Computed values

Within r²SCAN, LuPtGa [Pnma] is found to have a magnetic moment per atom of 0.0 μB/atom.
F6 Na1 P1 [R-3, rhombohedral] was studied in DD-r²SCANH, where its difference between the lowest direct and fundamental band gaps (E_dir − E_g) in DD-r2SCANH equals 0.04 eV.
Within r²SCAN+rVV10, In1 Te2 Zr1 [R-3m, rhombohedral] is found to have a density ρ of 6.60 g cm⁻³, a cohesive energy of 4.10 eV atom⁻¹ and a total density of states (TDOS) at E_F of 0.593 per eV per atom.
La1 N2 Sb1 [P212121, orthorhombic] was studied in diffusion Monte Carlo on cohesion (with LDA's fixed nodes, against r²SCAN+rVV10), where its change in cohesive energy on going from DFT to diffusion QMC equals -0.01 eV atom⁻¹.
CoCO3 [R-3c] was studied in GGA-PBE, where its density ρ equals 4.14 g cm⁻³, its energy above the convex hull of competing phases equals 80 meV per atom and its cohesive energy equals 5.54 eV atom⁻¹. Experiment gives it a density of 4.1 g/cm³ (spherocobaltite).
Co3 Fe6 Ga3 O16 [R3m, rhombohedral] was studied in r²SCAN+U, where its magnetic moment per atom equals 0.0 μB/atom.
Ba2 Mn1 Nb1 O6 [I4/mmm, tetragonal] was studied in r²SCAN+U, where its density ρ equals 6.39 g cm⁻³ and its energy above the convex hull of competing phases equals 2 meV per atom.
Co1 Li2 Se2 [Ibam, orthorhombic] was studied in r²SCAN, where its E_form equals -0.9 eV atom⁻¹.
Gd1 In4 Te5 [I4/m, tetragonal] was studied in r²SCAN+rVV10, where its atomic volume equals 31 A^3/atom.
Al1 I4 Na1 [Pnma, orthorhombic] was studied in r²SCAN+rVV10, where its E_form equals -1.0 eV atom⁻¹.
Br3 Cd1 Cs2 I1 [P21/m, monoclinic] (gap: HSE06) was studied in the Bethe-Salpeter equation (on r²SCAN's bands, from HSE06's gap), where its first optically allowed excitonic transition energy (using the HSE06 bandgap) equals 3.47 eV.
Sr2ErRuO6 double perovskite was studied in GGA-PBE (remark: 4f moments left out), where its site magnetic moment (max.) equals 1.48 μ_B, its μ_0M equals 0.00 T and its energy of the lowest non-ferromagnetic order relative to the ferromagnetic state equals -62 meV per magnetic atom. Measurements on it find an ordered moment of 4.59 μB (powder, for Er, 4.2 K, neutron diffraction).
Within r²SCAN+rVV10, S1 Ta1 Tl8 [P-3m1, trigonal] is found to have an atomic volume of 27 A^3/atom.
Within r²SCAN, Cs2 Cu3 F12 Zr1 [P21/m, monoclinic] (remark: the magnetic order is undecided) is found to have a site magnetic moment (max.) of 0.76 μ_B, a μ_0M of 0.04 T and an energy of the lowest non-ferromagnetic order relative to the ferromagnetic state of -30 meV per magnetic atom.
Au1 Sn1 Y1 [P63mc, hexagonal] was studied in r²SCAN, where its bulk modulus equals 86 GPa.
Li1 O4 Rb2 Ta1 [P2/c, monoclinic] was studied in r²SCAN+rVV10, where its density ρ equals 6.15 g cm⁻³, its energy above the convex hull of competing phases equals 121 meV per atom and its cohesive energy equals 5.30 eV atom⁻¹.
Within r²SCAN, Li1 Na1 O1 [R-3, rhombohedral] is found to have a calculated E_gap of 2.0 eV.
Within r²SCAN, sulvanite-type Cu3TaS4 [P-43m, cubic] is found to have an E_form of -0.7 eV atom⁻¹.
Within HSE, Bi2OSe2 [P4/nmm] is found to have a calculated minimum direct band gap of 1.13 eV.
Within r²SCAN+U, Be2 Cr1 Cu1 O4 [R-3m, rhombohedral] is found to have a magnetic moment per atom of 0.0 μB/atom.
Within r²SCAN+rVV10, Cs2 O3 Rh1 [Immm, orthorhombic] is found to have an E_form of -1.2 eV atom⁻¹.
Within HSEsol, Bi1 Se2 Tl1 [R-3m, rhombohedral] is found to have a calculated E_gap of 0.4 eV.
Within r²SCAN, RhBC3N3 [C2/m] (no spin) is found to have a density ρ of 3.32 g cm⁻³, a cohesive energy of 5.94 eV atom⁻¹ and a total density of states (TDOS) at E_F of 0.112 per eV per atom.
Cl5 Co1 Mo1 [P-1, triclinic] was studied in r²SCAN+rVV10, where its magnetic moment per atom equals 0.0 μB/atom.
Fe3 Ge2 Sb1 [P6/mmm, hexagonal] was studied in GGA-PBE, where its E_form equals -0.1 eV atom⁻¹.
As1 Li1 Mn2 S1 [P4/nmm, tetragonal] was studied in r²SCAN, where its site magnetic moment (max.) equals 3.97 μ_B, its μ_0M equals 0.00 T and its energy of the lowest non-ferromagnetic order relative to the ferromagnetic state equals -416 meV per magnetic atom.
MnCrSbO6 [P312] was studied in GGA-PBE, where its magnetic moment per atom equals 0.0 μB/atom.
Lu1 Na1 O2 [R-3m, rhombohedral] was studied in DD-r²SCANH with spin-orbit coupling, where its calculated E_gap equals 7.1 eV.
Within r²SCAN+rVV10, CsRb2KCl4 [I4/mmm] is found to have an E_form of -2.3 eV atom⁻¹.
Ga2 Ru1 [Fddd, orthorhombic] was studied in r²SCAN, where its modulus of rigidity equals 100 GPa and its Young's modulus E equals 254 GPa.
Within r²SCAN, O6 Sc1 Sr2 V1 [Fm-3m, cubic] is found to have an E_form of -3.2 eV atom⁻¹.
Ba1 N1 Nb1 O2 [Pmc21, orthorhombic] was studied in r²SCANh, where its E_form equals -2.6 eV atom⁻¹.